{"compound": "low cristobalite (O2Si)", "method": "PBE0", "calculated electronic band gap [eV]": 8.06, "measured": "O2Si (phase not stated): band gap = 9.0 eV (indirect)"}
{"compound": "rock-salt InSe", "space_group": "Fm-3m", "method": "PBEsol+SOC", "calculated electronic band gap [eV]": 0.00, "measured": "InSe (ε and β): band gap = 1.25 eV (298 K, direct, approximate)"}
{"compound": "AsGeSe", "system": "two-dimensional crystal, +2% in-plane biaxial strain", "method": "DFT (LDA)", "calculated electronic band gap [eV]": 1.64}
{"compound": "BGa4InN6", "space_group": "P3m1, No. 156", "method": "DFT-r2SCAN", "calculated electronic band gap [eV]": 1.17}
{"compound": "InTe", "space_group": "P-6m2, No. 187", "system": "P = 1.5 GPa", "method": "DFT (LDA)", "calculated electronic band gap [eV]": 0.17, "measured": "InTe (I4/mcm) at ambient pressure: band gap = 0.22 eV (polycrystal, optical absorption)"}
{"compound": "ordered In0.5Al0.5N", "space_group": "P3m1, No. 156", "system": "constrained to the InGaN2 lattice", "method": "WC", "calculated electronic band gap [eV]": 0.79, "measured": "In0.5Al0.5N (alloy, wurtzite, P63mc): optical gap = 2.56 eV (film, sputtered on sapphire, degenerate n-type 10^20-10^21 cm-3, Burstein-Moss shifted)"}
{"compound": "ordered Ge0.75Si0.25O2", "space_group": "P2/m, No. 10", "system": "under biaxial strain of +1% in the (100) plane", "method": "GW (G₀W₀@PBE)", "calculated electronic band gap [eV]": 4.40}
{"compound": "ordered WNbSe3.5Te0.5", "space_group": "Pm, No. 6", "method": "DFT (LDA)", "calculated electronic band gap [eV]": 0.00}
{"compound": "YTaO4", "space_group": "P21", "system": "+1.12% shear strain between [001] and [010]", "method": "PBE0@PBE", "calculated electronic band gap [eV]": 5.72, "measured": "unstrained YTaO4 (phase not stated): optical gap = 5.2 eV (luminescence excitation spectrum)"}
{"compound": "FeNi4Pt3", "space_group": "I4/mmm, No. 139", "method": "DFT-PBE", "calculated electronic band gap [eV]": 0.00}
{"compound": "CdO3Sn", "space_group": "C2/m, No. 12", "system": "(100) plane strained biaxially by -2.4%, remaining dimensions unchanged", "method": "DFT (LDA)", "calculated electronic band gap [eV]": 0.66, "measured": "unstrained CdO3Sn (Pnma): band gap = 3.0 eV (powder)"}
{"compound": "ordered Cd0.2Hg0.8S", "space_group": "I-4m2, No. 119", "method": "LDA (VWN)", "calculated electronic band gap [eV]": 0.00}